Calculated properties

Compound & Symmetry & Method & ΔEf [eV atom⁻¹] & observed \\
\hline
PbSc2Te3Se & No. 62 & DFT (r2SCAN) & -1.23 & - \\
SiB4O8 & No. 31 & DFT (r2SCAN) & -2.57 & - \\
half-Heusler TiPtSb & - & DFT (LDA) & -0.63 & - \\
M'-type yttrium tantalate & - & DFT (r2SCAN) & -3.56 & formation enthalpy -2067 kJ/mol (M' monoclinic, powder, 298 K, oxide melt solution calorimetry with literature oxide enthalpies) \\
VBrF2 & No. 12 & r2SCAN+U+rVV10 & -2.44 & - \\
ZrSn7O16 & No. 10 & hybrid DFT (HSE06) & -1.92 & - \\
CsBa5Ta4Nb2O18 & No. 123 & DFT (r2SCAN) & -3.08 & - \\
BeGeN2 & No. 33 & hybrid DFT (HSE06) & -0.69 & - \\